DFT results

TaMoCo<sub>4</sub> (space group F-43m); PET-OMat-S (machine-learned potential) (remark: without LO-TO splitting); highest-frequency Γ mode without LO–TO splitting 371 cm^-1
SrFe<sub>2</sub>HfO<sub>6</sub> (space group P4/mmm); MACE-MPA-0 (machine-learned potential) (remark: without LO-TO splitting); highest-frequency Γ mode without LO–TO splitting 682 cm^-1
Ba<sub>2</sub>AgAuBi<sub>2</sub> (space group P-6m2), -2% strain applied along the [0001] axis; PET-OMat-S (machine-learned potential) (remark: without LO-TO splitting); highest-frequency Γ mode without LO–TO splitting 115 cm^-1
WMo<sub>3</sub>S<sub>8</sub> (space group Imm2); PET-OMat-S+D3(BJ) (machine-learned potential) (remark: without LO-TO splitting); highest-frequency Γ mode without LO–TO splitting 459 cm^-1
gallium phosphide (GaP) (space group R-3m); DFT (PBE) (remark: without LO-TO splitting); highest-frequency Γ mode without LO–TO splitting 446 cm^-1 [experiment: GaP (F-43m): highest zone-centre phonon 366 cm⁻¹ (300 K, infrared reflectivity)]
Ga<sub>2</sub>TeSe, nanosheet; PET-OMat-S (machine-learned potential) (remark: without LO-TO splitting); highest-frequency Γ mode without LO–TO splitting 277 cm^-1
Mg<sub>3</sub>ZnO<sub>4</sub> (space group Pm-3m), +1.2% strain applied along the [111] axis; DFT (PBEsol) (remark: without LO-TO splitting); highest-frequency Γ mode without LO–TO splitting 512 cm^-1
Li<sub>2</sub>Pd (space group P6/mmm); DFT (PBE) (remark: without LO-TO splitting); highest-frequency Γ mode without LO–TO splitting 475 cm^-1
SnZnSeTe (space group P3m1); DFT (PBE) (remark: without LO-TO splitting); highest-frequency Γ mode without LO–TO splitting 220 cm^-1
Pb3PtS8 (space group R-3m); PET-MAD-S 1.6 (machine-learned potential) (remark: without LO-TO splitting); highest-frequency Γ mode without LO–TO splitting 321 cm^-1
calcium nitride fluoride (Ca<sub>2</sub>NF) (space group P-3m1); PET-MAD-S 1.6 (machine-learned potential) (remark: without LO-TO splitting); highest-frequency Γ mode without LO–TO splitting 530 cm^-1
TlAlSSe (space group R3m), biaxially strained by +2.25% in the (0001) plane, cell otherwise fixed; PET-OMat-S (machine-learned potential) (remark: without LO-TO splitting); highest-frequency Γ mode without LO–TO splitting 331 cm^-1
MnCrAl2 (space group Fm-3m), on the lattice of MnCrGa2; MACE-MPA-0 (machine-learned potential) (remark: without LO-TO splitting); highest-frequency Γ mode without LO–TO splitting 263 cm^-1
NaAgTa<sub>2</sub>O<sub>6</sub> (space group R3); DFT (PBEsol) (remark: without LO-TO splitting); highest-frequency Γ mode without LO–TO splitting 925 cm^-1
In<sub>3</sub>SbP<sub>2</sub> (space group I-4m2), -1% isotropic strain within the (110) plane; PET-OMat-S (machine-learned potential) (remark: without LO-TO splitting); highest-frequency Γ mode without LO–TO splitting 285 cm^-1 [experiment: In3SbP2 (alloy, F-43m): highest zone-centre phonon 295 cm⁻¹ (film, room-temperature Raman scattering)]
HfZr<sub>3</sub>O<sub>8</sub> (space group Immm); MACE-MPA-0 (machine-learned potential) (remark: without LO-TO splitting); highest-frequency Γ mode without LO–TO splitting 729 cm^-1
WC-type NbN (space group P-6m2); MACE-MPA-0 (machine-learned potential) (remark: without LO-TO splitting); highest-frequency Γ mode without LO–TO splitting 547 cm^-1
wurtzite SiGe (space group P63mc), +1.6% biaxial strain in the (10-10) plane; GFN1-xTB (tight binding) (remark: without LO-TO splitting); highest-frequency Γ mode without LO–TO splitting 326 cm^-1 [experiment: Si0.5Ge0.5 (diamond-type random alloy, Fd-3m): highest zone-centre phonon 490 cm⁻¹ (film, 300 K, Raman scattering)]
zinc-blende GaAs (space group F-43m), -1% uniaxial strain along [111]; bond-order (force field) (remark: without LO-TO splitting); highest-frequency Γ mode without LO–TO splitting 307 cm^-1 [experiment: unstrained GaAs (F-43m): highest zone-centre phonon 268.2 cm⁻¹ (far-infrared ellipsometry)]
strontium bromide (SrBr<sub>2</sub>) (space group P4<sub>2</sub>/mnm), lattice fixed to that of CaBr<sub>2</sub>; AM05 (remark: without LO-TO splitting); highest-frequency Γ mode without LO–TO splitting 192 cm^-1
InAl4As4Sb (space group Imm2); MACE-MPA-0 (machine-learned potential) (remark: without LO-TO splitting); highest-frequency Γ mode without LO–TO splitting 336 cm^-1
Fe3Co2Ni2 (space group Cm); EAM (force field) (remark: without LO-TO splitting); highest-frequency Γ mode without LO–TO splitting 298 cm^-1
SnGeSiCO<sub>8</sub> (space group Imm2); SevenNet-l3i5 (machine-learned potential) (remark: without LO-TO splitting); highest-frequency Γ mode without LO–TO splitting 2534 cm^-1
RuFe (space group R-3m); PET-OMat-S (machine-learned potential) (remark: not the ground state; without LO-TO splitting); highest-frequency Γ mode without LO–TO splitting 207 cm^-1